First-principles data

Crystal	Symmetry	Case	lab value	Theory	Remark	Result
Ba2AlGe2	C2/m	-	-	PBEsol	-	density 4.96 g/cm³; energy above competing phases 20 meV/atom; states at Fermi level 0.22 per eV per atom
TaMn3Ni12	P4/mmm	-	-	r²SCAN	the magnetic order is undecided	largest atomic moment 3.64 μB; magnetisation 1.05 T; size of the spin polarisation at Fermi level 9 %; lead of parallel spins over the best other order 0.0 meV per magnetic atom
Li15CuTa16O48	P-1	-	-	r2SCANh	-	calculated band gap with spin-orbit coupling 2.20 eV; density 7.17 g/cm³; energy above competing phases 106 meV/atom
ordered InTe0.5Se0.5	R3m	-	-	r²SCAN	-	energy of formation -0.56 eV per atom
Hf4PdCu	P4/mmm	(001) surface	-	r²SCAN	-	surface energy 1.75 J/m²
Hg3BeTe4	P-43m	-	-	r2SCANh	-	calculated band gap 0.94 eV
Ti8NiCu3	P4/mmm	-	-	r²SCAN	-	shear modulus 58 GPa; Young's modulus 153 GPa
GaAl3N4	Pm	-	-	r²SCAN	-	mean electron mass 0.30 electron masses
MgIn7Si4F24	P-43m	-	-	r²SCAN	-	largest atomic moment 0.44 μB; magnetisation 0.00 T; lead of parallel spins over the best other order -3 meV per magnetic atom
Sr2ZrN2	P-3m1	-	-	r2SCAN+rVV10	-	barrier to sliding 0.09 meV/Å²; barrier to sliding, at the harder gap if there are two 0.09 meV/Å²
Sr4Nb3O10	P2_1/c	(001) surface	-	r2SCAN+rVV10	-	work function 2.30 eV
Sr2Bi2Te5	P-3m1	(0001) surface	-	band alignment in G0W0 (on r2SCAN's bands)	-	ionisation energy by G0W0 5.83 eV; electron affinity by G0W0 4.74 eV; barrier for holes from silicon by G0W0 at the most stable face -0.10 eV; limiting barrier from silicon by G0W0 -0.12 eV; barrier for electrons from silicon by G0W0 at the most stable face -0.12 eV
Mg3NiO4	Pm-3m	-	-	r2SCAN+U (on a learned potential's structures, which DFT didn't relax again where its forces were small, with any size correction from that potential's own relaxations)	-	migration barrier for O by vacancies in all three directions 2.34 eV
CsSCN	Pnma	(210) surface	-	r2SCAN+rVV10	-	surface energy 0.23 J/m²
Lu15AlO16Se8	Cm	-	-	r2SCANh	-	calculated band gap 2.83 eV
keutschite (AgCu2AsS4)	-	-	-	r²SCAN	-	calculated band gap 0.41 eV
Cs7MgPd4I24	Cm	-	-	r²SCAN	the magnetic order is undecided	largest atomic moment 0.07 μB; magnetisation 0.00 T; size of the spin polarisation at Fermi level 5 %
ZrTa2C3	Immm	(010) surface	-	the study of adsorption in BEEF-vdW (on RPBE's structures)	-	spread of the adsorption energy of CO over BEEF-vdW's ensemble 0.13 eV
K4Ge2Si3O12	R-3c	-	-	evGW0	-	calculated band gap 6.42 eV
Au2Al	Pnma	-	Au2Al (phase not stated): band gap 0 eV (metallic, no gap)	r²SCAN	-	calculated band gap 0.00 eV
AgZn2Al	Pmm2	(101) surface	-	r²SCAN	on the ZnAl side of (101), N next to Al, H to Zn	barrier to splitting gaseous NH3 in r2SCAN 0.64 eV; barrier to splitting adsorbed NH3 in r2SCAN 1.46 eV; transition-state energy for splitting NH3 in r2SCAN 0.642 eV
AcVO3	Pm-3m	-	-	r2SCAN+rVV10	-	net moment 0.00 μB per atom
Pd4Pt3	C2/m	-	-	r²SCAN	-	volume 15.4 Å³ per atom
ordered Ga0.9375Al0.0625As0.75P0.25	R3m	-	-	r2SCANh	-	volume 22.0 Å³ per atom
rhombohedral perovskite lanthanum gallate	-	(02-21) surface	-	r²SCAN	-	surface energy 1.33 J/m²
wurtzite-stannite Cu2MgSiSe4	-	compare: mixture	-	PBEsol against the same mixture relaxed again	-	energy in PBEsol above the mixture of its competing phases 23 meV per atom
BaSm2CoO5	Immm	-	volume 14.54 Å³/atom (diffraction)	r2SCAN+U	-	volume 14.6 Å³ per atom
Ni4Pt	Imma	-	-	r²SCAN	-	mean energy of a set of vacancies 0.97 eV
SrSn3Se4	Pm	(11-1) surface	-	r²SCAN	-	surface energy 0.28 J/m²
CsSb2F7	C2/c	-	-	r2SCAN+rVV10	-	density 4.88 g/cm³; energy above competing phases -10 meV/atom; cohesive energy 3.96 eV/atom
CuCrTeO6	P4_2nm	-	-	r2SCAN+U	-	largest atomic moment 2.28 μB; magnetisation 0.13 T; size of the spin polarisation at Fermi level 100 %; lead of parallel spins over the best other order -84 meV per magnetic atom
HgGa4Sb4Te	R3m	-	-	G₀W₀@r2SCAN	-	calculated band gap by G0W0 0.44 eV